First-principles data

L10 NiZn, +2% isotropic strain within the (001) plane / PET-MAD-S 1.6 (machine-learned potential) / volume per atom 12 Å³ per atom [expt.: unstrained NiZn (P4/mmm): volume 12.19 Å³/atom (diffraction)]
trigonal YScTi<sub>2</sub>O<sub>6</sub> (P-3m1) / DFT (PBE) / formation energy from the elements -3.2 eV per atom